{"compound": "tetragonal Al5Mn2Ti", "space_group": "I4/mmm", "method": "phonons alone in PBEsol, with the spins held in order, at 300 K", "electronic mean free path ℓ (300 K, phonon scattering only) [nm]": 9.8, "phonon-limited electrical resistivity at 300 K [μΩ-cm]": 23.61}
{"compound": "CoIr", "space_group": "P-6m2", "method": "phonons alone in PBEsol, with the spins held in order, at 300 K", "electronic mean free path ℓ (300 K, phonon scattering only) [nm]": 3.7, "phonon-limited electrical resistivity at 300 K [μΩ-cm]": 16.30}
{"compound": "orthorhombic Ni2Pd", "space_group": "Immm", "method": "phonons alone in PBEsol, with the spins held in order, at 300 K", "electronic mean free path ℓ (300 K, phonon scattering only) [nm]": 63.7, "phonon-limited electrical resistivity at 300 K [μΩ-cm]": 2.31}
{"compound": "tetragonal FeGe2", "space_group": "I4/mcm", "method": "phonons alone in PBEsol, with the spins held in order, at 300 K", "electronic mean free path ℓ (300 K, phonon scattering only) [nm]": 10.1, "phonon-limited electrical resistivity at 300 K [μΩ-cm]": 45.41, "experimental value": "resistivity 167 μΩ cm (single crystal, along c, 295 K, AC resistance bridge)"}
{"compound": "bcc Fe", "method": "phonons alone in PBEsol, with the spins held in order, at 300 K", "remark": "relaxed again to a volume 8% smaller than its try's", "electronic mean free path ℓ (300 K, phonon scattering only) [nm]": 11.0, "phonon-limited electrical resistivity at 300 K [μΩ-cm]": 5.92, "experimental value": "resistivity 9.61 μΩ cm (polycrystal, 293 K, handbook value)"}
{"compound": "tetragonal Cu4MnTe4", "space_group": "I-42m", "method": "phonons alone in PBEsol, with the spins held in order, at 300 K", "electronic mean free path ℓ (300 K, phonon scattering only) [nm]": 6.1, "phonon-limited electrical resistivity at 300 K [μΩ-cm]": 61.06}
{"compound": "D019 Fe3Ga", "method": "phonons alone in PBEsol, with the spins held in order, at 300 K", "electronic mean free path ℓ (300 K, phonon scattering only) [nm]": 7.3, "phonon-limited electrical resistivity at 300 K [μΩ-cm]": 38.02}
{"compound": "Fe5Ni4", "space_group": "I4/mmm", "method": "phonons alone in PBEsol, with the spins held in order, at 300 K", "electronic mean free path ℓ (300 K, phonon scattering only) [nm]": 52.7, "phonon-limited electrical resistivity at 300 K [μΩ-cm]": 3.08}
{"compound": "orthorhombic B6Mn5", "space_group": "Cmmm", "method": "phonons alone in PBEsol, with the spins held in order, at 300 K", "electronic mean free path ℓ (300 K, phonon scattering only) [nm]": 3.2, "phonon-limited electrical resistivity at 300 K [μΩ-cm]": 38.86}
{"compound": "MnPd7", "space_group": "Fm-3m", "method": "phonons alone in PBEsol, with the spins held in order, at 300 K", "electronic mean free path ℓ (300 K, phonon scattering only) [nm]": 18.4, "phonon-limited electrical resistivity at 300 K [μΩ-cm]": 7.29}
{"compound": "Fe5Ir7", "space_group": "Cmmm", "method": "phonons alone in PBEsol, with the spins held in order, at 300 K", "electronic mean free path ℓ (300 K, phonon scattering only) [nm]": 3.8, "phonon-limited electrical resistivity at 300 K [μΩ-cm]": 30.12}
{"compound": "Co5Cu", "space_group": "Amm2", "method": "phonons alone in PBEsol, with the spins held in order, at 300 K", "electronic mean free path ℓ (300 K, phonon scattering only) [nm]": 49.9, "phonon-limited electrical resistivity at 300 K [μΩ-cm]": 3.10}